Calculated properties

| crystal | space group | case | method | remark | result | observed |
|---|---|---|---|---|---|---|
| K2AgAu | Cmcm, #63 | - | r²SCAN | - | volume 30.2 Å³ per atom | - |
| La2Zn8Al9 | R-3m, #166 | - | r²SCAN | - | formation energy -0.22 eV per atom | - |
| KTiF5 | Ima2 | - | r²SCAN | - | formation energy -3.59 eV per atom | - |
| TmAlSi | Cmcm, #63 | - | r²SCAN | - | volume 18.8 Å³ per atom | - |
| Be2MnO3 | Cmc21 | - | r2SCAN+U | - | volume 8.5 Å³ per atom | - |
| In2CrWO6 | R-3, #148 | - | r²SCAN | - | density 7.81 g/cm³; energy above competing phases 265 meV/atom; cohesive energy 5.08 eV/atom; states at Fermi level 0.27 per eV per atom | - |
| ordered Li4Sn0.5Si0.5 | R-3m, #166 | - | the RPA on formation and cohesion (on PBEsol's orbitals) | from white Sn | formation energy by the RPA -0.30 eV per atom | - |
| Hg3AsSe4Br | P6_3mc, #186 | - | r2SCAN+D4 | - | density 7.10 g/cm³; energy above competing phases -6 meV/atom | - |
| chromium(II) chloride | Pnnm, #58 | double counting: following, kelvin: 600 | PBEsol+DMFT at 600 K, paramagnetic | - | gap of the paramagnet by DMFT 1.7 eV; paramagnet's largest lasting local moment along one axis by DMFT 4.0 μB | - |
| ordered K0.5Na0.5OsO3 | Imma, #74 | - | r²SCAN | - | largest atomic moment 1.17 μB; magnetisation 0.01 T; size of the spin polarisation at Fermi level 27 % | - |
| Ti3Pd3BeSi2 | P-62m, #189 | - | r²SCAN | - | calculated band gap 0.00 eV | - |
| NaCaAs | F-43m, #216 | - | an optimally tuned hybrid (PBE-based, with a spin-orbit correction) | - | calculated excess of the least direct gap over the band gap, by the optimally tuned hybrid 0.02 eV | - |
| Ba3Lu2O5S | P4/mmm, #123 | - | r²SCAN | - | magnetic moment 0.00 μB per atom | - |
| KSbO3 | R-3 | - | optB86b-vdW | - | magnetic moment 0.00 μB per atom | - |
| NaMn4O8 | P4_1, #76 | - | r2SCAN+U | - | calculated band gap 0.15 eV | - |
| Pb2SI2 | P-4m2, #115 | - | r2SCAN+rVV10 | - | formation energy -0.61 eV per atom | - |
| SbBO3 | P213 | - | GGA-PBE | - | density 2.32 g/cm³; energy above competing phases -5 meV/atom; cohesive energy 5.52 eV/atom | - |
| CoFeO(AsO4) | C2/c | - | HSE | - | calculated band gap 2.94 eV | - |
| ScCrO3 | R3c | - | r2SCAN+U | - | volume 10.6 Å³ per atom | - |
| BiCdO2Br | I4mm | - | HSE | - | calculated band gap 2.50 eV | BiCdO2Br (alloy, I4/mmm): band gap 2.76 eV (nanostructure, diffuse reflectance) |
| potassium hexafluorostannate | Fm-3m, #225 | - | PBE0 | - | calculated least direct gap 8.76 eV; density 3.22 g/cm³; energy above competing phases 51 meV/atom | - |
| CdFe2S4 | I-4 | - | r²SCAN | - | formation energy -0.58 eV per atom | - |
| Cs2Al2U3O13 | R-3m | - | r2SCAN+U | - | formation energy -3.06 eV per atom | - |
| Ba3FeIrO7 | I4mm, #107 | - | r²SCAN | - | volume 14.3 Å³ per atom | - |
| MgAuGa | P-62m, #189 | - | r²SCAN | - | formation energy -0.45 eV per atom | - |
| HfBe4C3 | R-3m, #166 | - | r2SCAN+rVV10 | - | bulk modulus 219 GPa | - |
| CoZnAl | Fdd2, #43 | - | r²SCAN | - | formation energy -0.18 eV per atom | - |
| MgCuAl2 | Cmcm, #63 | - | r²SCAN | - | bulk modulus 87 GPa | - |
| Ce2UO5 | R-3m, #166 | - | PBEsol+U | - | electronic permittivity 5.19; lowest optical vibration at Γ 83 cm⁻¹; highest vibration at Γ, with the longitudinal shift 551 cm⁻¹ | - |
| BeMnSiO4 | Pc, #7 | - | r2SCAN+U | - | density 3.41 g/cm³; energy above competing phases 12 meV/atom | - |
| LiGeP | R-3m, #166 | - | rev-vdW-DF2 | - | magnetic moment 0.00 μB per atom | - |
| AgCu5I6 | P3m1, #156 | - | r2SCAN+rVV10 | - | formation energy -0.17 eV per atom | - |